DFT results

CaNF in No. 12; DFT-r2SCAN; V/N 14.2 Å³ per atom
InTe2 in P1; r2SCAN+rVV10; mass per unit volume 5.75 g/cm3; formation energy with respect to competing phases 24 meV per atom; energy of cohesion 2.88 eV/atom
Ca5MgMn2As2F10 in R-3m; r2SCAN+U; maximum local moment m_max 3.94 μB; magnetization 0.00 T; E(lowest non-FM order) − E(FM) -156 meV per magnetic atom
Cu2MgGeSe4 in Pmn21; r2SCAN+rVV10; modulus of rigidity (G) 24 GPa; Young's modulus E 64 GPa
CuTiLaSi in No. 65, no spin; DFT-r2SCAN; V/N 20.4 Å³ per atom
AlGaCo₄U₄ in No. 10; DFT-r2SCAN; net magnetic moment μ 0.00 μB/atom
IrNdPbNaO₆ in No. 4; DFT-r2SCAN; V/N 13.3 Å³ per atom
Re₄Ca₂SrBaO₁₂ in No. 105; DFT-HSE06; V/N 12.3 Å³ per atom
GeIr₂O₆ in No. 60; DFT-r2SCAN; maximum local moment m_max 0.25 μB; magnetization 0.00 T; abs((N_↑ − N_↓)/(N_↑ + N_↓)) at EF 0.00 %; E(lowest non-FM order) − E(FM) -10 meV per magnetic atom
gamma-copper(I) chloride; DFT-r2SCAN; formation energy from the elements -0.55 eV/atom; vs observed: formation enthalpy = -31.4 kcal/mol, or -0.681 eV/atom (298 K)
GaTlK₂O₄ in No. 82, (100) surface plane; DFT-r2SCAN; E_vac − E_VBM 5.33 eV
RuCu₃O₄ in No. 58; DFT-r2SCAN; V/N 11.6 Å³ per atom
MnN in P63/mmc; r2SCAN+rVV10; maximum local moment m_max 3.25 μB; magnetization 0.00 T; abs((N_↑ − N_↓)/(N_↑ + N_↓)) at EF 0.00 %; E(lowest non-FM order) − E(FM) -306 meV per magnetic atom; vs observed: MnN (theta-MnN, tetragonally distorted NaCl type, I4/mmm): ordered moment = 3.3 μB (for Mn, 300 K, neutron powder diffraction)
CuCoF3 in P21/c; r2SCAN+U; V/N 11.6 Å³ per atom
Zn2InSbN4 in I-4; DFT-r2SCAN; V/N 13.5 Å³ per atom
WNi3Cu2 in P21/m; DFT-r2SCAN; mass per unit volume 11.66 g/cm3; formation energy with respect to competing phases 18 meV per atom; energy of cohesion 4.98 eV/atom; N(EF) 0.54 per eV per atom
TeS7 in P21/c; r2SCAN+rVV10; modulus of rigidity (G) 5 GPa; Young's modulus E 14 GPa
Re₂MoLa₄LiO₁₂ in No. 2; DFT-HSE06; calculated minimum vertical gap between the valence and conduction bands 2.46 eV; mass per unit volume 7.96 g/cm3; formation energy with respect to competing phases 99 meV per atom
MnAl2VSe5 in P3m1; DFT-r2SCAN; mass per unit volume 4.42 g/cm3; energy of cohesion 4.06 eV/atom
GeBN2Cl in P21; r2SCAN+rVV10; mass per unit volume 2.85 g/cm3; formation energy with respect to competing phases 93 meV per atom; energy of cohesion 5.10 eV/atom
Hf8N5 in P-4m2, (100) surface; DFT-r2SCAN; surface energy 1.78 J/m^2
CsPO3 in P-421c; r2SCAN0; calculated minimum vertical gap between the valence and conduction bands 8.30 eV; mass per unit volume 3.82 g/cm3; formation energy with respect to competing phases 18 meV per atom
Co2RhSb3 in P2/m; r2SCAN+rVV10; mass per unit volume 8.69 g/cm3; formation energy with respect to competing phases 50 meV per atom; energy of cohesion 4.27 eV/atom; N(EF) 0.34 per eV per atom
RuAuF₇ in No. 2; r2SCAN+rVV10; V/N 13.1 Å³ per atom
La₄As₃ in No. 220; r2SCAN+rVV10; formation energy from the elements -1.55 eV/atom
Tc₅Re₄Ge in No. 38; DFT-r2SCAN; mass per unit volume 15.11 g/cm3; formation energy with respect to competing phases 10 meV per atom; energy of cohesion 6.57 eV/atom; N(EF) 0.62 per eV per atom
AlCdSrF₇ in No. 14; DFT-r2SCAN; formation energy from the elements -3.58 eV/atom
K3Hg(NO2)4(NO3) in Pnma; r2SCAN+rVV10; modulus of rigidity (G) 11 GPa; Young's modulus E 29 GPa
HgSiI₂F₆ in No. 2; DFT-r2SCAN; net magnetic moment μ 0.00 μB/atom
VSbO₄Se in No. 129; r2SCAN+U+rVV10; calculated bandgap energy 0.00 eV
Y2RuO5(O2) in Pmc21; r2SCAN+rVV10; mass per unit volume 4.83 g/cm3; formation energy with respect to competing phases 169 meV per atom; energy of cohesion 5.78 eV/atom; N(EF) 0.26 per eV per atom
Na₆Cd₂O₈ in No. 156; r2SCAN+rVV10; formation energy from the elements -1.18 eV/atom